Computed values

1. Mn2SeTe (space group P-6m2): PW91 calculated bandgap 0.00 eV; vs experiment: Mn2SeTe (alloy, P63mc): band gap 2.7 eV (film, UV-visible optical transmission)
2. Al2GaP3 (space group I-4m2): GW (G₀W₀@PBEsol) calculated bandgap 2.22 eV
3. ordered W0.75Mo0.25SeTe0.75S0.25 (space group Pm), +2.25% shear strain between [100] and [010]: HSE06 hybrid DFT calculated bandgap 1.12 eV
4. rhombohedral lanthanum gallate (space group R-3c), -0.75% uniaxial strain along [0001]: DFT (PBE) calculated bandgap 3.38 eV; vs experiment: unstrained LaGaO3 (orthorhombic perovskite, Pnma): band gap 4.4 eV
5. CdSe, sheet: HSEsol calculated bandgap 2.11 eV
6. MgCdTe2 (space group P-4m2): r²SCANh calculated bandgap 2.40 eV
7. ordered Ge0.625Si0.375 (space group P3m1): GW (G₀W₀@PBEsol) calculated bandgap 0.85 eV
8. wurtzite gallium arsenide (space group P63mc): HSE06 hybrid DFT calculated bandgap 1.41 eV; vs experiment: GaAs (phase not stated): band gap 1.43 eV (low-temperature grown)
9. HgBr (mercurous bromide) (space group I4/mmm), +1.6% uniaxial strain along [100], other dimensions held: DFT-LDA calculated bandgap 1.82 eV
10. WC (space group Cmcm): optB86b-vdW calculated bandgap 0.00 eV; vs experiment: WC (P-6m2): band gap 0 eV (a metal, no gap)
11. tetragonal potassium niobate: HSE06@PBE calculated bandgap 3.49 eV
12. AlInO3 (space group R32): HSEsol calculated bandgap 3.86 eV
13. Mn3Ni4Pd (space group Cmmm): DFT (PBE) calculated bandgap 0.00 eV
14. ordered MoS0.5SeTe0.5 (space group P3m1), +0.5% biaxial strain in the (0001) plane: GW (G₀W₀@PBE) (remark: doubtful) calculated bandgap 0.93 eV
15. ordered Sn0.5GeSi1.5N4 (space group Pm), +1.2% biaxial strain in the (010) plane: optB88-vdW calculated bandgap 2.12 eV
16. LaHo3N4 (space group Pm-3m): HSE06+D3(BJ) calculated bandgap 0.24 eV